Within r²SCAN, rhombohedral RbYS₂ (R3̄m) (remark: without LO-TO splitting) is found to have a highest zone-center phonon of 274 cm-1.
Within GGA-PBE, ilmenite-type LiNbO₃ (remark: without LO-TO splitting) is found to have a highest zone-center phonon of 763 cm-1. Experimentally, LiNbO3 (R-3) has a highest zone-centre phonon of 738 cm⁻¹ (powder, Raman scattering).
Within GGA-PBE, tetragonal Li₆BiAs (P4/mmm) (remark: without LO-TO splitting) is found to have a highest zone-center phonon of 399 cm-1.
Within MACE-MPA-0 (machine-learned potential), orthorhombic KLaHf₂O₆ (Amm2) (remark: without LO-TO splitting) is found to have a highest zone-center phonon of 763 cm-1.
rhombohedral Al₂SeS (R3m) was studied in PBE+D3 (remark: without LO-TO splitting), where its highest zone-center phonon equals 477 cm-1.
trigonal Sn₃C₂Ge (P3m1) was studied in PET-OMat-S (machine-learned potential) (remark: without LO-TO splitting), where its highest zone-center phonon equals 528 cm-1.
Within SevenNet-0 (machine-learned potential), tetragonal MnCoNi₆ (P4/mmm) (remark: without LO-TO splitting) is found to have a highest zone-center phonon of 284 cm-1.
Within PET-MAD-S 1.6 (machine-learned potential), monoclinic CsRbI₈ (Pc) (remark: without LO-TO splitting) is found to have a highest zone-center phonon of 163 cm-1.
hexagonal Li₃N (P6/mmm) ((0001)-plane biaxial strain: +2%, cell clamped out of plane) was studied in r²SCAN (remark: without LO-TO splitting), where its highest zone-center phonon equals 683 cm-1.
Within GGA-PBE, MgHgSe2 (P3m1) (remark: without LO-TO splitting) is found to have a highest zone-center phonon of 255 cm-1.
orthorhombic Co₂PtAl (Pmmm) was studied in PET-OMat-S (machine-learned potential) (remark: without LO-TO splitting), where its highest zone-center phonon equals 311 cm-1.
Within GGA-PBEsol, anatase HfO₂ (I4₁/amd) (remark: without LO-TO splitting) is found to have a highest zone-center phonon of 656 cm-1. Experimentally, HfO2 (monoclinic, P21/c) has a highest zone-centre phonon of 774 cm⁻¹ (highest Raman-active mode, Raman spectroscopy).